Calculations on ZnCu3O4 [Pmm2] with r²SCAN yield a mean density of states in a window of roughly ±0.2 eV centred on E_F of 0.230 states/eV per atom, a spin polarisation of the electronic states near the Fermi level of 13.67 % and a maximum spin magnetic moment on a single atom of 0.594 μB.
Calculations on tetragonal Cd2Te5Zn3 [I-4m2] with PBEsol yield a lowest Γ-point phonon frequency excluding acoustic modes (imaginary reported as negative) of 31.97 1/cm.
With PBEsol, we obtain for monoclinic Ge3Si5 [Cm] a V/N of 21 Å^3/atom.
With r²SCAN+SOC, we obtain for monoclinic K2SnTe4Zn2 [C2/m] a formation energy of -0.7 eV atom⁻¹.
With r²SCAN, we obtain for tetragonal CaInMg [I4/mmm] a mean density of states in a window of roughly ±0.2 eV centred on E_F of 0.628 states/eV per atom, a Drude ħω_p (rms average over x, y and z) of 4.448 eV, an intraband plasma frequency ω_p (E ∥ ab) of 4.872 eV, an intraband plasma energy for polarisation parallel to the c axis of 3.445 eV, a direction-averaged ρλ of 15.79 10⁻¹⁶ Ω m² and a ρλ figure of merit for basal-plane transport of 13.32 10⁻¹⁶ Ω m².
With HSE06, we obtain for GaAl2N2Sb [Cm] a mean density of states in a window of roughly ±0.2 eV centred on E_F of 0.122 states/eV per atom.
Calculations on rhombohedral potassium niobate [R3m] (under uniaxial strain of +1.5% in the [1-100] direction) with r²SCAN (remark: without LO-TO splitting) yield a maximum zone-center phonon frequency (no LO-TO splitting) of 610 1/cm. When unstrained KNbO3 (R3m) is measured, the highest zone-centre phonon is 600 cm⁻¹ (A1(TO) frequency).
With LDA, we obtain for rhombohedral InO2Sc [R-3m] a bulk modulus B of 131 GPa.
Calculations on Ga2SeTe2 [Cc] (-1.5% biaxial strain in the (010) plane, other dimensions held) with PBEsol (remark: doubtful) yield a static ε_r of 14.
Calculations on B2 CoFe [Pm-3m] ((111) biaxial strain, ε = -1%) with PET-OMat-S (machine-learned potential) yield a V/N of 11 Å^3/atom. In experiments on unstrained CoFe (Pm-3m), the volume is 11.66 Å³/atom (diffraction).
With PET-OMat-S (machine-learned potential), we obtain for orthorhombic BeS4SeZn4 [Imm2] a lowest Γ-point phonon frequency excluding acoustic modes (imaginary reported as negative) of 59.87 1/cm, a Tr(κ_L)/3 at room temperature of 11.53 W m⁻¹ K⁻¹ and an orientation-averaged phonon thermal conductivity at room temperature for isotopically pure material of 11.97 W m⁻¹ K⁻¹.
With r²SCAN+D3(BJ)-ATM, we obtain for monoclinic BiGaO3 [Cm] (pressurized to 9 GPa) a static ε_r of 116.
With PBEsol, we obtain for cubic CNNb2Ti6 [Fm-3m] a formation energy of -0.6 eV atom⁻¹.
Calculations on tetragonal Cd4MgSe5 [I-4] (at the lattice parameters of MgCd4S5) with r²SCAN+D4 yield a computed band gap of 1.9 eV.
Calculations on orthorhombic Bi3Co5Mn3Ru [Imm2] with PBEsol yield a net magnetization of 1.4 μB/atom.
Calculations on YZr3N4 [Pm-3m] with LAK yield a formation energy of -1.8 eV atom⁻¹.